trigonal ScAlP₂ [P3m1] was studied in DFT-LDA, where its harmonic average of the effective mass of holes over crystal directions equals 2.276 m₀, its Voigt–Reuss–Hill shear modulus equals 16.02 GPa, its E_VRH equals 44.92 GPa, its C11 equals 106.8 GPa and its C12 equals 56.78 GPa.

CdTe (cadmium telluride) (+1% uniaxial deformation along [001]) was studied in PET-OMAD-S (machine-learned potential), where its volume per atom equals 34.3 Å³/atom. Experimentally, unstrained CdTe (F-43m) has a volume of 34.01 Å³/atom (diffraction).

orthorhombic Hg₄PbSiP₄ [Amm2] (external pressure of 1 GPa) was studied in PET-MAD-S 1.6 (machine-learned potential) (remark: doubtful: it relaxed to a cell whose proportions differ from the given one's by over 8%), where its volume per atom equals 23.3 Å³/atom.

A sheet of HfSe₂ (hafnium diselenide) was studied in rVV10, where its electron affinity equals 4.98 eV.

Within r2SCANh, trigonal YLuAl₂O₆ [P-3m1] is found to have a theoretical smallest direct gap of 5.362 eV.

orthorhombic TaW₂ [Fmmm] (under biaxial strain of +1.5% in the (001) plane, other dimensions fixed) was studied in GGA-PBE (remark: without LO-TO splitting), where its maximum zone-center phonon frequency (no LO-TO splitting) equals 180 cm-1.

tetragonal NaC (sodium carbide) [I4₁/acd] (under biaxial strain of +2.25% in the (001) plane, other dimensions fixed) was studied in RPBE, where its theoretical band-gap energy equals 3.62 eV.

Within DFT-LDA, monoclinic Pd₂CoNiO₄ [P2/m] (-1.5% uniaxial deformation along [001]) is found to have a D(E) averaged from about 0.2 eV below to about 0.2 eV above EF of 0.603 states/eV per atom, a spin polarization near EF of 29.34 % and a largest on-site spin moment of 0.390 μ_B.

A sheet of WS₂ (tungsten disulfide) (in-plane strain: -2%, biaxial) was studied in PET-MAD-S 1.6 (machine-learned potential), where its wavenumber of the lowest-lying optical phonon at the Brillouin zone centre (negative if imaginary) equals 264.9 cm-1.

Within GGA-PBEsol, Ge2Bi2SeTe4 [Cm] (+3% biaxial strain in the (001) plane) is found to have a volume per atom of 31.9 Å³/atom.

orthorhombic NbCoAl [Amm2] (-1% uniaxial deformation along [010]) was studied in GGA-PBE, where its D(E) averaged from about 0.4 eV below to about 0.4 eV above EF equals 0.941 states/eV per atom.

Within PBE0@PBE, Sr2HfSnO6 [I4/m] (-2% uniaxial strain along [110]) is found to have a theoretical smallest direct gap of 6.443 eV.

Within GFN1-xTB (tight binding), cubic ordered InP₀.₂₅As₀.₇₅ [P-43m] is found to have a volume per atom of 27.7 Å³/atom.

Within GGA-PBE, trigonal AgCuIn [P3m1] is found to have a ΔEf of 0.09 eV atom⁻¹.

rhombohedral YGa₃O₆ [R3] (under biaxial strain of -3% in the (0001) plane, other dimensions fixed) was studied in HSE06@PBE, where its theoretical band-gap energy equals 4.80 eV.

Within PET-OMat-S (machine-learned potential), monoclinic ZrNb₇N₈ [P2/m] is found to have a volume per atom of 11.2 Å³/atom.